Simulation summary

At the DFT (r2SCAN) level, spodumene (LiAlSi2O6) shows a formation energy of -3.03 eV/atom. In experiments on it, the formation enthalpy is -3053.5 kJ/mol (α-spodumene, 298.15 K).
According to PET-OMATPES (a learned potential that was trained on r²SCAN), at its own relaxed structure and not DFT's, Pd2ZrGa in Fm-3m has a volume of 16.5 Å³/atom.
According to HSE06, corrected for spin-orbit coupling, L12 Cu3Au in Pm-3m has a formation energy of -0.08 eV/atom. Measurements on it find a formation enthalpy of -29 kJ/mol (320 K).
At the DFT (LDA) level, paraelectric antimony sulfoiodide in Pnma shows a static dielectric constant of 49.2. When SbSI (phase not stated) is measured, the static permittivity is 2200 (273 K).